Crystal	Symmetry	Theory	Cell volume per atom [Å³/atom]	measured
Au6SnGe	Pmm2	DFT-PBE	19	-
palladium (Pd)	-	DFT-PBEsol	15	volume = 14.75 Å³/atom (diffraction)